First-principles data

| compound | space group | system | method | cell volume per atom [Å³ per atom] | experiment |
|---|---|---|---|---|---|
| elemental selenium | Pm$\bar{3}$m, No. 221 | - | DFT (PBEsol) | 21.6 | Se (P21/c): volume 29.25 Å³/atom (150 K, diffraction) |
| Y2C electride | R-3m | - | PET-MAD-S 1.6 (machine-learned potential) | 23.5 | volume 22.71 Å³/atom (diffraction) |
| Ni$_3$Fe$_2$Mn$_5$ | P4/mmm, No. 123 | - | PET-OMat-S (machine-learned potential) | 12.0 | - |
| V$_2$NiSe$_6$ | C2/m, No. 12 | - | rVV10 | 20.6 | - |
| Zn$_3$Mg$_2$SSe$_4$ | R3m, No. 160 | (10$\bar{1}$0) plane strained biaxially by +1.5% | DFT (PBEsol) | 23.5 | - |
| TlLaS$_2$ | Imma, No. 74 | - | r2SCAN meta-GGA | 28.4 | - |
| Al$_6$PtCo | P$\bar{6}$m2, No. 187 | - | EAM (force field) | 16.8 | - |
| Fe$_2$UGe$_2$ | I4/mmm, No. 139 | - | rVV10 | 16.1 | - |
| MgTaRu2 | P4/mmm | - | HSE06 hybrid DFT | 15.2 | - |
| Hf5C4As | Immm | - | r2SCAN+D3(BJ)-ATM | 13.8 | - |
| AuAg4 | Immm | - | EAM (force field) | 16.9 | - |
| Sr2Ga2Se5 | Ima2 | - | DFT (PBEsol) | 26.6 | - |
| RhBaSi | P2$_1$3, No. 198 | (110) plane strained biaxially by -3% | CHGNet 0.3.0 (machine-learned potential) | 24.4 | - |
| Nb$_4$O$_5$ | P4$_2$/nmc, No. 137 | (100) plane strained biaxially by +2.4% | PET-MAD-S 1.6 (machine-learned potential) | 12.2 | unstrained Nb4O5 (P42/nmc): volume 11.83 Å³/atom (diffraction) |
| In$_3$Y$_6$O$_2$ | I4/mmm, No. 139 | - | HISS | 24.6 | - |
| Ru$_3$Al$_3$Ti$_2$ | R$\bar{3}$m, No. 166 | - | BEEF-vdW | 15.0 | - |